Calculated properties

Cd5S3Se2 (R3m) by LDA => electron effective mass m* 0.09 m_0
NbReS2Te2, freestanding sheet, isotropic in-plane strain of +1.2% by r2SCAN (remark: doubtful) => ionization energy 4.43 eV
hexagonal Na6GeTe (P-6m2) by WC (remark: doubtful: it includes the strain energy of another functional's geometry) => E_f -0.33 eV/atom
rhombohedral Ta2Li16N8O (R-3) by MACE-MPA-0 (machine-learned potential) => E_f -0.97 eV/atom
trigonal Hg2MgS2Se (P3m1) by SevenNet-l3i5 (machine-learned potential) => E_f -0.54 eV/atom
Li3VO4 (Pnma), -3% uniaxial strain along [001] by PBEsol => elastic strain energy 1.749 meV atom⁻¹, uniaxial stress (tension positive) -1.392 GPa
Ag3Cd (Pnnm), +1% biaxial strain in the (100) plane, other dimensions held by PBE => average DOS within approximately ±0.2 eV of the Fermi level 0.290 states/eV per atom, elastic strain energy 2.081 meV atom⁻¹, ⟨σ∥⟩ (tension positive) 1.687 GPa
tetragonal Ba2SbTaO6 (P4/mmm) by MACE-MPA-0 (machine-learned potential) => cell volume per atom 15.6 Å^3/atom
ScBiSeTe2, freestanding sheet by PBE => avg. NN distance rNN 2.939 Å, vertical height h between the lowest and highest atoms 6.986 Å, lattice constant a 4.191 Å, mean Sc-site bond distance (CN = 6) 2.890 Å
Co2Al5 (P63/mmc), +1.6% biaxial strain in the (0001) plane by PBE => average DOS within approximately ±0.4 eV of the Fermi level 0.293 states/eV per atom
hexagonal MoNb5N6 (P-6m2), -3% equibiaxial strain in (0001), other strain components zero by LDA => avg. NN distance rNN 2.128 Å, distance from nitrogen to the closest atom in its first coordination shell 2.104 Å, d_max from N to its first coordination shell 2.156 Å
monoclinic SnHfO4 (P2/c), -3.6% equibiaxial strain in (010), other strain components zero by HSE06@PBE => computed minimum direct energy gap 5.570 eV
HgO (P3221), +1.5% biaxial strain in the (0001) plane, other dimensions held by MACE-MPA-0+D3(BJ) (machine-learned potential) => frequency of the lowest Γ-point optical mode (negative values denote imaginary frequencies) 41.89 cm⁻¹
rhombohedral Al3GaO6 (R3), [0001] axis strained uniaxially by +2% by PBEsol => electron effective mass m* 0.37 m_0
tetragonal CrCa2O4 (I4/mmm), (001)-plane biaxial strain: +3% by PBE => cell volume per atom 12.3 Å^3/atom
SnGeBi4Te8, sheet by PBE => electron effective mass m* 0.10 m_0
ZrWGe (Ima2) by LDA => average DOS within approximately ±0.2 eV of the Fermi level 0.523 states/eV per atom
rhombohedral Al2TeSe (R3m) by PET-OMAD-S+D3(BJ) (machine-learned potential) => cell volume per atom 26.0 Å^3/atom
orthorhombic InS (indium monosulfide) (Pnma) by r2SCAN => volumetric mass density 5.204 g cm⁻³, avg. NN distance rNN 2.574 Å, lattice constant a 9.264 Å, b lattice parameter 3.806 Å, lattice parameter c 5.317 Å, minimum distance from In to any other atom 2.574 Å [measured: a = 10.642, b = 3.94, c = 4.442 Å (diffraction, on the paper's own axes); InS (orthorhombic, Pnnm): density 5.2 g/cm³ (298 K)]
monoclinic Rh6ScC2Se2 (Pm), (010)-plane biaxial strain: +3% by LAK => average DOS within approximately ±0.4 eV of the Fermi level 0.536 states/eV per atom
rhombohedral Mg3Cd5S7Se (R3m) by PBE => computed bandgap 1.37 eV
tetragonal NbTi3N4 (P4/mmm) by PBEsol => average DOS within approximately ±0.2 eV of the Fermi level 0.423 states/eV per atom
trigonal AuRhCs4C4 (P-3m1) by PBE => E_f 0.02 eV/atom
monoclinic GeSi2N4 (Pm), ε = -3% along [001], all other strain components zero by SevenNet-0+D3(BJ) (machine-learned potential) => elastic strain energy 11.23 meV atom⁻¹, uniaxial stress (tension positive) -10.93 GPa
orthorhombic Pb2ZrTiO6 (PZT 50/50) (Pmm2), [010] axis strained uniaxially by -4.5% by SevenNet-0 (machine-learned potential) => elastic strain energy 9.810 meV atom⁻¹, uniaxial stress (tension positive) -4.140 GPa
6H-zinc(II) selenide (P6_3mc), P63mc before relaxation by PBEsol => c33 120.1 GPa, c44 24.41 GPa, ΔE relative to the WZ phase -1.98 meV atom⁻¹, Poisson's ratio (Hill) 0.308, speed of sound (longitudinal, polycrystalline) 4.402 km/s, S-wave velocity of the polycrystalline material 2.319 km/s [measured: ZnSe (F-43m): longitudinal speed of sound 4.58 km/s, transverse speed of sound 2.46 km/s; ZnSe (sphalerite, F-43m): Poisson's ratio 0.28 (CVD material)]
diamond cubic Si (Fd-3m) by LDA => VRH shear modulus G 65.50 GPa, modulus of elasticity (Hill average) 160.3 GPa, c11 163.5 GPa, c12 63.33 GPa, c44 78.36 GPa [measured: shear modulus 64.1 GPa, Young's modulus 169 GPa (along cantilever length), C11 165.7 GPa (cubic, single crystal), C12 63.9 GPa (diamond, 300 K), C44 80.36 GPa]
rhombohedral CdCl2 (cadmium(II) chloride) (R-3m) by LDA => cell volume per atom 23.3 Å^3/atom [measured: volume 24.94 Å³/atom (diffraction)]
monoclinic SnGeSiS6 (Cc), (001)-plane biaxial strain: -2% by r2SCAN => elastic strain energy 2.650 meV atom⁻¹, ⟨σ∥⟩ (tension positive) -0.808 GPa
MgCd2ZnTe4 (Cm), +3% shear strain between [100] and [010] by LDA => harmonic mean of the directional hole effective masses 0.210 m_0, elastic strain energy 1.097 meV atom⁻¹, τ 0.372 GPa
YScIn2N4 (Pmmm), +3% uniaxial strain along [001] by PBEsol (remark: without LO-TO splitting) => top zone-centre optical mode 536 cm⁻¹
In2SeS (R3m), -0.75% biaxial strain in the (0001) plane by PBE+D3(BJ) => cell volume per atom 27.5 Å^3/atom